{"compound": "ScGe2SbTe5", "space_group": "No. 156", "system": "+1.2% equibiaxial strain in (0001)", "method": "DFT-HSE06", "calculated smallest direct gap [eV]": 0.651}
{"compound": "SnO2 (tin(IV) oxide)", "space_group": "No. 154", "method": "DFT-HSE06", "calculated smallest direct gap [eV]": 3.356, "measured": "SnO2 (tetragonal, P42/mnm): band gap = 3.6 eV"}
{"compound": "YAl2Cu3O6", "space_group": "C2/m", "method": "DFT-HSE06", "calculated smallest direct gap [eV]": 3.488}
{"compound": "Hf3ZrO8", "space_group": "No. 38", "system": "+1.6% equibiaxial strain in (001)", "method": "HSE06@PBE", "calculated smallest direct gap [eV]": 6.200}
{"compound": "Li2SrGeS4", "space_group": "No. 121", "system": "-0.8% equibiaxial strain in (001)", "method": "DFT (LDA)", "calculated smallest direct gap [eV]": 1.865, "measured": "unstrained Li2SrGeS4 (tetragonal, I-42m): band gap = 3.75 eV"}
{"compound": "WSeS (tungsten sulfide selenide)", "space_group": "No. 164", "system": "+2.4% [1-100] uniaxial strain", "method": "DFT (LDA)", "calculated smallest direct gap [eV]": 0.798, "measured": "WSeS (alloy, P63/mmc): optical gap = 1.77 eV (1 layer, micro-photoluminescence peak)"}
{"compound": "MgCdTe2", "space_group": "P3m1", "method": "PBEsol+D3(BJ)", "calculated smallest direct gap [eV]": 1.274}
{"compound": "CaCdAsI", "space_group": "No. 25", "system": "+3% [001] uniaxial strain", "method": "GLLB-SC", "calculated smallest direct gap [eV]": 2.410}
{"compound": "rhombohedral perovskite potassium metaniobate", "method": "GW (G₀W₀@PBE)", "calculated smallest direct gap [eV]": 4.835}
{"compound": "Cd3ZnTe2Se2", "space_group": "No. 38", "method": "HSE06@PBE", "calculated smallest direct gap [eV]": 1.176}
{"compound": "TiGeSiO6", "space_group": "P2", "system": "-1.2% uniaxial strain along [001]", "method": "DFT-PBEsol", "calculated smallest direct gap [eV]": 4.320}
{"compound": "CaZn2P2", "space_group": "No. 164", "system": "-1% equibiaxial strain in (0001)", "method": "PBEsol0", "calculated smallest direct gap [eV]": 2.562}